Simulation summary

crystal	symmetry	experiment	theory	remark	volume [Å³ per atom]
trigonal Ga2AlAsSb2	P3m1	-	PBEsol	-	27
tetragonal ordered Zr0.25Ti0.75Li	I4mm	-	PW91	-	19
theta-Al2O3	-	volume = 9.37 Å³/atom (diffraction)	r2SCAN	-	9
Co2ZnGe	Fm-3m	-	LDA	-	11
rhombohedral YCl	R-3m	-	LDA	-	26
tetragonal ordered Zr0.2Ti0.8N	I4/m	-	PET-OMAD-S (machine-learned potential)	-	10
NaFeAs	P4/nmm	-	PBEsol	-	17
tetragonal AgPt	P4/mmm	-	r2SCAN	-	16
rhombohedral BiAlO3	-	-	PET-OMat-S (machine-learned potential)	-	11
orthorhombic ordered ScMg0.5Zn0.5AlO4	Imm2	-	PBEsol	-	11
alpha-quartz SiO2	-	volume = 12.56 Å³/atom (diffraction)	rigid-ion Morse (force field)	-	13
monoclinic In3Al3S2Se4	Cm	-	PBE+D3(BJ)	-	26
tetragonal ordered CdSe0.5S0.5	P-4m2	-	r2SCAN	-	27
monoclinic ordered Hf0.5Zr0.25Ti0.25O2	P2	-	MACE-MPA-0 (machine-learned potential)	-	14
triclinic ordered YTa0.5Nb0.5O4	P1	-	PBE	-	12
trigonal SrAl2Si2	P-3m1	-	MACE-MPA-0 (machine-learned potential)	-	23
zinc-blende CdSe	-	CdSe (P63mc): volume = 28.05 Å³/atom (diffraction)	PET-OMat-S+D3(BJ) (machine-learned potential)	-	29
cubic BaTiO3	Pm-3m	volume = 12.86 Å³/atom (diffraction)	PBE	-	13
triclinic SnSSe	P1	-	MACE-MPA-0 (machine-learned potential)	-	31
monoclinic ordered Mg1.5Zn1.5Al2N4	C2	-	PET-OMAD-S+D3(BJ) (machine-learned potential)	-	11
Ga2Al2N3As	Cm	-	PBE	-	14
monoclinic ordered Mg0.75Cd0.25S	C2/m	-	PBEsol	doubtful: it relaxed to a cell whose proportions differ from the given one's by over 8%	18
monoclinic ordered BiSbS1.5Se1.5	Cm	-	MACE-MPA-0+D3(BJ) (machine-learned potential)	-	26
hexagonal Ga2AuBi3	P6/mmm	-	PBEsol	-	25
cubic LiAgBa2F6	Fm-3m	-	PW91	-	16
monoclinic Hf2TaNb2C5	C2/m	-	PET-OMat-S (machine-learned potential)	-	12
CuAu-ordered InGaP2	P-4m2	-	PBE	-	24
tetragonal B2SbAs	P-4m2	-	LDA	-	15
trigonal MoAlSi	P3_212	-	PBE	-	14
rutile (TiO2)	-	volume = 10.41 Å³/atom (diffraction)	CHGNet 0.3.0 (machine-learned potential)	-	11
monoclinic ordered Hf0.5Ti0.5O2	Pc	-	PBE+rVV10L	-	11
orthorhombic ordered In0.5Ga0.5Sb0.25P0.75	Fmm2	-	PET-MAD-S 1.6 (machine-learned potential)	-	25